Q: What does SevenNet-l3i5 (machine-learned potential) give for CuIr in R3̄m (remark: without LO-TO splitting)?
A: The top zone-centre optical mode is 235 cm⁻¹.

Task: estimate the CHGNet 0.3.0 (machine-learned potential) result for HfTiO₄ (hafnium titanate) in P4̄m2 (remark: without LO-TO splitting).
Answer: top zone-centre optical mode 635 cm⁻¹

Task: estimate the CHGNet 0.3.0 (machine-learned potential) result for AlSc₄N₅ in I4/mmm (at 10 GPa) (remark: without LO-TO splitting).
Answer: top zone-centre optical mode 690 cm⁻¹

Q: What does GGA-PBEsol give for a nanosheet of TaSe₂ (tantalum(IV) selenide) (remark: without LO-TO splitting)?
A: The top zone-centre optical mode is 260 cm⁻¹.

Task: estimate the MACE-MPA-0 (machine-learned potential) result for Al₃ScO₆ in R3 (remark: without LO-TO splitting).
Answer: top zone-centre optical mode 704 cm⁻¹

As measured, unstrained Si (4-layer polytype, P63/mmc) has a highest zone-centre phonon of 516 cm⁻¹ (powder, Raman at room temperature).
Q: What does r²SCAN give for lonsdaleite elemental silicon (+1.6% uniaxial strain along [0001]) (remark: without LO-TO splitting)?
A: The top zone-centre optical mode is 510 cm⁻¹.

Q: What does PET-MAD-S 1.6 (machine-learned potential) give for a nanosheet of MoSe₂ (molybdenum(IV) selenide) (+1% uniaxial strain along a shortest lattice vector) (remark: without LO-TO splitting)?
A: The top zone-centre optical mode is 349 cm⁻¹.

As measured, unstrained Se (trigonal, P3121) has a highest zone-centre phonon of 237 cm⁻¹ (A1 Raman).
Task: estimate the PBE+D3(BJ) result for trigonal elemental selenium (+1.6% biaxial strain in the (0001) plane, other dimensions held) (remark: without LO-TO splitting).
Answer: top zone-centre optical mode 204 cm⁻¹

Task: estimate the GGA-PBE result for RuSi (ruthenium monosilicide) in P2₁3 (on the lattice of FeSi) (remark: without LO-TO splitting).
Answer: top zone-centre optical mode 546 cm⁻¹

Q: What does MACE-MPA-0 (machine-learned potential) give for NbZrHf₂O₈ in C222 (remark: without LO-TO splitting)?
A: The top zone-centre optical mode is 637 cm⁻¹.

Task: estimate the PBE+D3(BJ) result for CdMgPI in P3m1 (-0.5% biaxial strain in the (0001) plane) (remark: without LO-TO splitting).
Answer: top zone-centre optical mode 400 cm⁻¹

Q: What does PET-OMat-S (machine-learned potential) give for InLi₅N₂Te in P4/mmm (remark: without LO-TO splitting)?
A: The top zone-centre optical mode is 771 cm⁻¹.

Task: estimate the GGA-PBEsol result for ZnCdSe₂ in P3m1 (remark: without LO-TO splitting).
Answer: top zone-centre optical mode 225 cm⁻¹

Task: estimate the PET-MAD-S 1.6 (machine-learned potential) result for CaSrF₄ in P4/nmm (remark: without LO-TO splitting).
Answer: top zone-centre optical mode 408 cm⁻¹

In experiments on unstrained Te (crystalline tellurium (helical chains), P3121), the highest zone-centre phonon is 144 cm⁻¹ (Raman spectroscopy).
Q: What does GGA-PBE give for t-tellurium (-1% biaxial strain in the (0001) plane) (remark: without LO-TO splitting)?
A: The top zone-centre optical mode is 128 cm⁻¹.

In the lab, Si3N4 (P31c) shows a highest zone-centre phonon of 1034 cm⁻¹ (powder, Raman spectroscopy at room temperature).
Q: What does SevenNet-l3i5 (machine-learned potential) give for alpha-trisilicon tetranitride (remark: without LO-TO splitting)?
A: The top zone-centre optical mode is 1002 cm⁻¹.

Task: estimate the r²SCAN result for SnZr₃ in Fm3̄m (remark: without LO-TO splitting).
Answer: top zone-centre optical mode 180 cm⁻¹

Q: What does PET-OMAD-S (machine-learned potential) give for CaSnBi2 in P4/mmm (remark: without LO-TO splitting)?
A: The top zone-centre optical mode is 152 cm⁻¹.

Q: What does PET-OMAD-S+D3(BJ) (machine-learned potential) give for Ag2CO3 in P21/m (+3% biaxial strain in the (100) plane) (remark: without LO-TO splitting)?
A: The top zone-centre optical mode is 1475 cm⁻¹.

Q: What does PET-MAD-S 1.6 (machine-learned potential) give for β-molybdenum digermanide in I4/mmm (-0.5% biaxial strain in the (001) plane) (remark: without LO-TO splitting)?
A: The top zone-centre optical mode is 252 cm⁻¹.

When unstrained Cs3Bi2Br9 (trigonal (I), P-3m1) is measured, the highest zone-centre phonon is 192 cm⁻¹ (powder, 300 K, Raman).
Task: estimate the GGA-PBEsol result for Cs3Bi2Br9 in P-3m1 (+4.5% uniaxial strain along [1-100]) (remark: without LO-TO splitting).
Answer: top zone-centre optical mode 186 cm⁻¹

Q: What does rigid-ion Morse (force field) give for SnTiBa₄O₈ in C2/m (remark: without LO-TO splitting)?
A: The top zone-centre optical mode is 700 cm⁻¹.

Task: estimate the Stillinger-Weber (force field) result for a nanosheet of WSSe (-0.8% biaxial strain in its plane) (remark: without LO-TO splitting).
Answer: top zone-centre optical mode 482 cm⁻¹

Q: What does GGA-PBE give for Zn₂HgCdS₄ in P3m1 (at 6 GPa) (remark: without LO-TO splitting)?
A: The top zone-centre optical mode is 359 cm⁻¹.